Computed values

AlH3 (R-3c), (11-20) surface, 11.0 Å film by hybrid DFT (HSE06) => calculated lowest direct bandgap 3.536 eV; vs lab value: bulk AlH3 (R-3c): optical gap 3.72 eV (powder, UV-vis diffuse reflectance absorption edge)
Hf₂ZrSe₆ (C2/m), two-dimensional crystal, 1 ML by PBE+D3(BJ) => calculated lowest direct bandgap 0.547 eV
ilmenite-type LiTaO3 (R-3), (11-20) surface, 10.5 Å film by HSE06@PBE => calculated lowest direct bandgap 5.980 eV; vs lab value: bulk LiTaO3 (R3c): smallest direct gap 4.9 eV (298 K)
SiSSe (P3m1) by PBEsol+D3(BJ) => calculated lowest direct bandgap 1.393 eV
Ag₃AuS₂(0001) slab (R32), slab thickness = 5.5 Å by LAK => calculated lowest direct bandgap 0.737 eV
BaNa₂S₂(112̄0) slab (P3̄m1), slab thickness = 11.4 Å by HSE06@PBE => calculated lowest direct bandgap 3.357 eV
cinnabar (HgS) (P3₂21) by hybrid DFT (HSE06) => calculated lowest direct bandgap 1.923 eV; vs lab value: band gap 2.1 eV (cinnabar (alpha), direct)
alpha-Bi2O3 (P21/c), (010) surface, 8.1 Å film by HSE06@PBE => calculated lowest direct bandgap 3.720 eV; vs lab value: bulk Bi2O3 (β, tetragonal, P-421c): band gap 2.58 eV
NaCl-type SnSe by hybrid DFT (HSE06) (remark: doubtful: the gap is so narrow that the bands may be crossed or inverted) => calculated lowest direct bandgap 0.089 eV; vs lab value: SnSe (orthorhombic layered Pmcn, Pnma): smallest direct gap 1.05 eV (300 K, polarised white-light reflection/transmission)
Ga2Te2ClI (P2/m), sheet, 2 layers by HSE06@PBE => calculated lowest direct bandgap 2.553 eV
InGaAsP (Pmc2₁) by AM05 => calculated lowest direct bandgap 0.374 eV
Li₂HCl(112̄0) slab (R3̄m), slab thickness = 8.3 Å by HSE06@PBE => calculated lowest direct bandgap 4.596 eV